Calculated properties

compound; space group; functional; result; observed
AgGeYb; P-62m, #189; PBEsol; "a 7.011 Å; lattice parameter c 4.207 Å"; a = 7.05, c = 4.14 Å (hexagonal ZrNiAl-type, 300 K, diffraction)
CdI6Tl4; P4/mnc, #128; HSEsol; "a 9.095 Å; lattice parameter c 9.654 Å"; a = 9.232, c = 9.601 Å (293 K, diffraction)
GeMg2Se4; Pnma, #62; MS2; "a 13.461 Å; unit-cell edge length b 7.825 Å; lattice parameter c 6.318 Å"; -
Au3Ho; Pmmn, #59; rVV10; "a 5.080 Å; unit-cell edge length b 6.255 Å; lattice parameter c 5.177 Å"; a = 4.966, b = 6.06, c = 5.086 Å (diffraction, on the paper's own axes)
PbTaSe2; P-6m2; vdW-DF2; "a 3.602 Å; lattice parameter c 9.762 Å"; a = 3.447, c = 9.353 Å (295 K, powder X-ray diffraction)
TbInO3; P63cm; PBE; "a 6.373 Å; lattice parameter c 12.374 Å"; a = 6.319, c = 12.295 Å (hexagonal YMnO3 type)
L21 Ru2SnTi; -; PBE+D3; a 6.229 Å; -
perovskite CaO3Sn; -; r²SCAN; "a 5.685 Å; lattice parameter c 5.512 Å"; a = 3.92 Å (perovskite, cubic or pseudocubic perovskite cell, on the paper's own axes)
AgK2S4V; Fddd, #70; rVV10; "a 5.842 Å; unit-cell edge length b 12.836 Å; lattice parameter c 21.898 Å"; a = 5.807, b = 12.939, c = 22.296 Å (diffraction, on the paper's own axes)
chalcopyrite CuSe2Tl; -; SCAN; "a 5.876 Å; lattice parameter c 11.792 Å"; a = 5.844, c = 11.65 Å (chalcopyrite, 298 K, low-temperature form)
CuDyGe; P6_3mc, #186; LDA; "a 4.166 Å; lattice parameter c 6.985 Å"; a = 4.231, c = 7.179 Å (polycrystal, 300 K, powder XRD)
B4Li2O7; I4_1cd, #110; r²SCAN+D3; "a 9.397 Å; lattice parameter c 10.283 Å"; a = 9.477 Å
CdO; Fm-3m, #225; PBE; a 4.767 Å; a = 4.68 Å (cubic)
Cu2O(SO4); C2/m; PBE0; "a 9.441 Å; unit-cell edge length b 6.348 Å; lattice parameter c 7.787 Å; lattice angle β 123.39 deg"; a = 9.37, b = 6.319, c = 7.639 Å (on the paper's own axes)
NdTe2; P4/nmm; HSE06; "a 4.481 Å; lattice parameter c 9.132 Å"; a = 4.413, c = 9.026 Å (diffraction)
hexagonal Laves phase Os2Sc; -; SCAN; "a 5.153 Å; lattice parameter c 8.430 Å"; a = 5.188, c = 8.505 Å (MgZn2 type (C14))